monoclinic SbB$_{3}$S$_{6}$ in Cc, monoclinic by r²SCAN => cell volume per atom 28.8 Å^3/atom
monoclinic VRb$_{3}$O$_{4}$ in Cc, monoclinic by r²SCAN => cell volume per atom 20.1 Å^3/atom
orthorhombic Co$_{5}$O$_{9}$ in Immm, orthorhombic by r²SCAN => cell volume per atom 9.0 Å^3/atom
tetragonal Be$_{4}$MgB$_{3}$ in P4/mmm, tetragonal by r²SCAN => cell volume per atom 8.6 Å^3/atom
cubic ordered Cs$_{0.5}$K$_{0.5}$F in Fd-3m, cubic by r2SCAN+rVV10 => cell volume per atom 22.1 Å^3/atom
monoclinic ScKCs$_{2}$Cl$_{6}$ in P2$_{1}$/c, monoclinic, nonmagnetic calculation by r2SCAN+rVV10 => cell volume per atom 31.5 Å^3/atom
MnCrS2 in Pnnm by r²SCAN => cell volume per atom 16.8 Å^3/atom
rhombohedral Zr$_{2}$PI$_{2}$ in R-3m, rhombohedral by r2SCAN+rVV10 => cell volume per atom 26.7 Å^3/atom
Ni3Pt2Sn4 in P3m1 by r²SCAN => cell volume per atom 17.4 Å^3/atom
epsilon-GaSe by PBE => cell volume per atom 28.8 Å^3/atom; vs lab value: volume 24.14 Å³/atom (diffraction)
monoclinic NbHf$_{2}$YO$_{8}$ in Cm, monoclinic by r²SCAN => cell volume per atom 11.7 Å^3/atom
rhombohedral Sn$_{3}$As$_{2}$ in R-3m, rhombohedral by r²SCAN => cell volume per atom 25.7 Å^3/atom
cubic InCa in Pm-3m, cubic by r²SCAN => cell volume per atom 28.3 Å^3/atom
rhombohedral GaZnFe$_{6}$ in R-3m, rhombohedral by r²SCAN => cell volume per atom 12.2 Å^3/atom
orthorhombic ordered Rb$_{0.5}$Li$_{0.5}$LuO$_{2}$ in Amm2, orthorhombic by r2SCANh => cell volume per atom 15.4 Å^3/atom
hexagonal PtLi$_{2}$ in P6/mmm, hexagonal by r²SCAN => cell volume per atom 13.3 Å^3/atom; vs lab value: volume 13.52 Å³/atom (diffraction)
cubic TlP in F-43m, cubic by r²SCAN => cell volume per atom 27.6 Å^3/atom
rhombohedral CsGeF$_{3}$ in R3m, rhombohedral by r²SCAN => cell volume per atom 21.3 Å^3/atom
monoclinic CoNiAg$_{2}$O$_{4}$ in P2/m, monoclinic by r²SCAN => cell volume per atom 11.1 Å^3/atom
KNO3 in R3m by PBE => cell volume per atom 16.8 Å^3/atom; vs lab value: volume 15.04 Å³/atom (123 K, diffraction)
orthorhombic CrNaBr$_{3}$ in Pnma, orthorhombic by HSE06+D3 => cell volume per atom 24.3 Å^3/atom
cubic Ti$_{4}$Mn$_{3}$NaO$_{12}$ in Im-3, cubic by r²SCAN => cell volume per atom 10.3 Å^3/atom
NaTiMoO4 in P2/m by r2SCAN+U => cell volume per atom 12.9 Å^3/atom
hexagonal Rb$_{3}$As in P6$_{3}$/mmc, hexagonal by r2SCAN+rVV10 => cell volume per atom 41.7 Å^3/atom